Simulation summary

With r2SCAN+D3(BJ), we obtain for AlGa7TeSe7 (P3m1, trigonal) (+1% [1-100] uniaxial strain, lateral dimensions fixed) an energy relative to the unstrained cell of 0.653 meV/atom and a uniaxial stress, positive in tension of 0.976 GPa. Calculations on Al2Zr5C3 (R-3m, rhombohedral) with PET-OMAD-S (machine-learned potential) (remark: without LO-TO splitting) yield a highest zone-center phonon frequency of 574 cm⁻¹. With DFT-PBEsol, we obtain for LiAuS (Cmcm, orthorhombic) a theoretical band gap of 1.35 eV. Calculations on Ga5N2P2As (Imm2, orthorhombic) (+2% [010] uniaxial strain, lateral dimensions fixed) with DFT-r2SCAN (remark: doubtful) yield a hole mass (harmonic mean over directions) of 0.187 m_e. With DFT-r2SCAN, we obtain for Sn3PtSr (I4mm, tetragonal) a formation energy of -0.65 eV per atom. Calculations on ZrMgTe2 (P6_3/mmc, hexagonal) (under an applied pressure of 1 GPa) with DFT-HSE06 yield a volume of 24.6 Å³ per atom. Calculations on Ir7Ru (Fm-3m, cubic) with PET-OMat-S (machine-learned potential) yield a bulk modulus of 329 GPa. Calculations on magnesium orthosilicate (P-3m1, trigonal) (under biaxial strain of -2.4% in the (0001) plane) with MS2 yield a mean electron effective mass of 0.41 electron masses. Calculations on CH8N4O4S (P-1, triclinic) (under an applied pressure of 1.5 GPa) with rVV10 yield a volume of 8.2 Å³ per atom. With SevenNet-0 (machine-learned potential), we obtain for TlCu2BiCl6 (R-3) a volume of 30.3 Å³ per atom. With WC, we obtain for CuPd4Se (C2/m) a theoretical band gap of 0.00 eV. Calculations on α-V2O5 (Pmmn) (+1.5% shear strain between [001] and [010]) with DFT (LDA) yield a mean electron effective mass of 2.53 electron masses. Calculations on Al2ZnCo (Cmcm, orthorhombic) with MACE-MPA-0 (machine-learned potential) yield a bulk modulus of 109 GPa. Calculations on Sn2Cd3SeTe4 (Cm, monoclinic) (at the lattice parameters of Pb3Sn2SeTe4) with DFT-PBEsol yield a theoretical smallest direct gap of 0.498 eV. Calculations on magnesium gallate (R3m, rhombohedral) with DFT-HSE06 yield a theoretical smallest direct gap of 4.347 eV. With DFT-HSE06, we obtain for Cd2Mg4STe5 (P3m1, trigonal) a theoretical band gap of 0.36 eV. Calculations on GaHf6N (R-3, rhombohedral) with DFT-PBEsol yield a formation energy of -0.59 eV per atom. Calculations on CdGa4P4S (R3m) (+1.5% biaxial strain in the (10-10) plane, other dimensions held) with DFT-HSE06 yield a theoretical smallest direct gap of 2.130 eV, an energy relative to the unstrained cell of 5.097 meV/atom and a mean in-plane stress, positive in tension of 2.800 GPa. With r2SCAN+D3(BJ), we obtain for C10H7Br2NO3S (P-1, triclinic) a volume of 12.4 Å³ per atom. In experiments on it, the volume is 13.14 Å³/atom (293 K, diffraction). With DFT-PBEsol, we obtain for TaNbO5 (Pm) (+1.6% biaxial strain in the (001) plane) (remark: doubtful) a mean electron effective mass of 0.43 electron masses. Calculations on CH3Cl3Sn (Pnma, orthorhombic) with HSE06+D3(BJ) yield a theoretical smallest direct gap of 5.108 eV and a hole mass (harmonic mean over directions) of 1.345 m_e. Calculations on Ta3Nb2CrC6 (P3m1) (-4.5% uniaxial strain along [1-100], other dimensions held) with DFT (LDA) yield a density of states within about 0.4 eV of the Fermi level of 0.407 states/eV per atom, a spin polarisation near the Fermi level of 16.28 % and a largest spin moment on one atom of 1.262 μB. Calculations on FeSr2O3H (Immm, orthorhombic) with DFT-PBEsol (remark: doubtful) yield a lowest optical phonon at the zone centre (negative if imaginary) of 125.8 cm⁻¹. Calculations on MgHf4C2As (P-6m2, hexagonal) (under uniaxial strain of -0.8% in the [0001] direction) with DFT-PBEsol yield a volume of 16.7 Å³ per atom. With DFT-PBEsol, we obtain for Cu9Pd2Pt (P4/mmm, tetragonal) (under uniaxial strain of -2% in the [100] direction) a volume of 12.2 Å³ per atom. Calculations on MnFeHfGe2 (I-4m2) with DFT (LDA) yield a bulk modulus of 184 GPa. With LAK, we obtain for Cs2ScI5 (P4/mmm) (+0.75% uniaxial strain along [001]) a volume of 51.1 Å³ per atom. With rev-vdW-DF2, we obtain for SbGaSe2Te (R3m, rhombohedral) (under an applied pressure of 8 GPa) a volume of 22.8 Å³ per atom. With DFT (LDA), we obtain for Fe4VHf3 (P4/mmm, tetragonal) a formation energy of -0.31 eV per atom. With DFT-PBEsol, we obtain for SnMnNa2Se4 (I-4, tetragonal) (+2.4% [001] uniaxial strain, lateral dimensions fixed) a largest spin moment on one atom of 4.115 μB, an energy relative to the unstrained cell of 0.753 meV/atom and a uniaxial stress, positive in tension of 0.420 GPa. With MS0, we obtain for HgLiRbTe2 (I-4m2, tetragonal) a hole mass (harmonic mean over directions) of 0.288 m_e. With DFT-PBEsol, we obtain for HfCu2SSe2 (C2/m, monoclinic) a median energy of the optical transitions of 3.436 eV.